First-principles data

r²SCAN gives ordered SmGe0.5Si0.5 (space group Amm2) (remark: 4f moments left out) a total magnetic moment per atom of 0.00 μB per atom.
r²SCAN predicts that Nb11WB12 (space group Imm2) has a mass density of 8.17 g cm⁻³, a decomposition energy ΔEd (compound minus competing phases) of 21 meV atom⁻¹, an atomisation energy per atom of 7.15 eV/atom and a density of states at the Fermi energy of 0.28 per eV per atom.
r²SCAN gives MoZn6Hg12O17 (space group Cm) a heat of formation of -0.75 eV/atom.
r²SCAN gives a (10-12)-oriented surface of W3Zr2Si (space group P6_3/mmc) a work function φ of 3.82 eV.
HSE06 predicts that Ge17Se2 (space group R-3m) has a calculated band gap of 0.72 eV.
r²SCAN predicts that GaBe2PN4 (space group P2) (NM calculation) has a mass density of 4.15 g cm⁻³ and an atomisation energy per atom of 4.97 eV/atom.
r²SCAN predicts that IrTi8Al15O40 (space group P1) has an electronic contribution to the dielectric constant from r2SCAN of 4.10.
HSE06 predicts that thortveitite (Sc2Si2O7) (space group C2/m) has a calculated lowest direct bandgap of 6.58 eV.
Experimentally, Ag2GeS3 (Cmc21) has a volume of 22.06 Å³/atom (diffraction). r²SCAN+rVV10 predicts that Ag2GeS3 (space group Pnnm) has an atomic volume of 21.6 Å³ per atom.
r²SCAN+rVV10 predicts that AlSi3C3NF (space group P-3m1) has a heat of formation of -0.96 eV/atom.
PBEsol predicts that ErSnTe (space group P4/nmm) (remark: 4f moments left out) has a total magnetic moment per atom of 0.00 μB per atom.
HSE06 gives Ti2HfO6 (space group C2/m) a calculated lowest direct bandgap of 4.57 eV.
Experiment gives Ag (Fm-3m) a volume of 17.06 Å³/atom (diffraction). r²SCAN+rVV10 gives metallic silver (Ag) (space group P-3m1) an atomic volume of 17.5 Å³ per atom.
HSE06 gives Sr3GeO5 (space group P4/ncc) a total magnetic moment per atom of 0.00 μB per atom.
DD-r²SCANH with spin-orbit coupling predicts that TiZrZn2N4 (space group Pc) has a difference between the lowest direct and fundamental band gaps (E_dir − Eg) in DD-r2SCANH of 0.11 eV.
HSE06 predicts that SnAl2CdAs4 (space group I-4) has a calculated band gap of 1.21 eV.
r²SCAN+rVV10 predicts that Cd2MgSe3 (space group Cmc2_1) has a heat of formation of -0.97 eV/atom.
r²SCAN predicts that Ca10(O2)(PO4)6 (space group P-6) (no spin) has a calculated lowest direct bandgap of 3.40 eV.
r²SCAN predicts that Ga4Ni16Ta6Ge3 (space group I4/mmm) has a mass density of 11.49 g cm⁻³, a decomposition energy ΔEd (compound minus competing phases) of 22 meV atom⁻¹, an atomisation energy per atom of 5.38 eV/atom and a density of states at the Fermi energy of 0.52 per eV per atom.
r²SCAN gives Be3HgTe4 (space group I-42m) an electronic contribution to the dielectric constant from r2SCAN of 8.15.
r²SCAN predicts that InMg2AgTe4 (space group P-42m) has a bulk elastic modulus of 39 GPa.
r²SCAN gives a (110)-oriented surface of NiZr3 (space group I-42m) a work function φ of 3.54 eV.
HSE06 predicts that Hf2ScCuN4 (space group P6_3/mmc) has a calculated lowest direct bandgap of 2.34 eV and a calculated energy gap including spin-orbit interaction of 1.89 eV.
r²SCAN predicts that Au8Sc6CaBaGe8 (space group P3) has a mass density of 8.90 g cm⁻³, a decomposition energy ΔEd (compound minus competing phases) of 56 meV atom⁻¹ and an atomisation energy per atom of 4.34 eV/atom.
r²SCAN gives Mo5N9 (space group P-6m2) a bulk elastic modulus of 352 GPa.
HSE06 predicts that MgYNd2O5Cl (space group P2_1/c) (remark: 4f levels left out) has a calculated band gap of 5.44 eV.
r²SCAN predicts that SnPbLa4NF (space group Pmn2_1) has an atomic volume of 29.2 Å³ per atom.
r²SCAN predicts that Ir3Os7La10Si10 (space group P-4m2) has a G of 47 GPa and a Young's modulus E of 117 GPa.
In experiments on CrB (I41/amd), the density is 6200 kg/m³, or 6.2 g/cm³ (tetragonal). r²SCAN gives tetragonal chromium monoboride a mass density of 6.33 g cm⁻³, a decomposition energy ΔEd (compound minus competing phases) of -60 meV atom⁻¹, an atomisation energy per atom of 5.26 eV/atom and a density of states at the Fermi energy of 0.47 per eV per atom.
r²SCAN+rVV10 predicts that Sc9Cu5Tl4S18 (space group P31m) has a calculated lowest direct bandgap of 1.70 eV.
r²SCAN gives X1-holmium oxyorthosilicate (remark: 4f levels left out) a calculated band gap of 5.44 eV.
r²SCAN with independent particles and HSE06's gap, where absorption reaches 1 per μm predicts that LaMgBePN4 (space group P1) (gap: HSE06, wavelength: 589, thickness: 500) (remark: by direct transitions alone, 0.24 eV above the indirect gap) has an absorption onset (α = 1 μm⁻¹) of 3.96 eV.